First-principles data

tetragonal TaPd2Ni (space group No. 139)
functional: BEEF-vdW
formation energy per atom: -0.36 eV per atom

orthorhombic Co2Cu2NiAg (space group No. 38), 1 + 1 superlattice
functional: PET-OMat-S (machine-learned potential)
Debye temperature Θ_D from the average sound velocity: 334.5 K

tetragonal Ti2Mn (space group No. 139)
functional: DFT-PBEsol
near-Fermi-level density of states (DOS, window half-width ≈ 0.4 eV): 1.373 states/eV per atom

cubic perovskite BaZrO3
functional: rigid-ion Morse (force field)
volume per atom: 14.8 A^3/atom
lab value: volume = 14.73 Å³/atom (diffraction)

orthorhombic Nb2NiRu (space group No. 51), 2 + 2 superlattice
functional: DFT (LDA)
near-Fermi-level density of states (DOS, window half-width ≈ 0.4 eV): 0.983 states/eV per atom

hexagonal GdDyH6 (space group No. 187), 1 + 1 superlattice
functional: OFR2
net magnetization: 1.47 μ_B/atom

triclinic MnZnMo2O8 (space group No. 2), 2 + 2 superlattice
functional: DFT-r2SCAN
maximum atom-resolved spin moment: 4.371 Bohr magnetons

Fe3Co2Ir2Cu (space group P4/mmm), 2 + 2 superlattice
functional: DFT-PBEsol
net magnetization: 1.55 μ_B/atom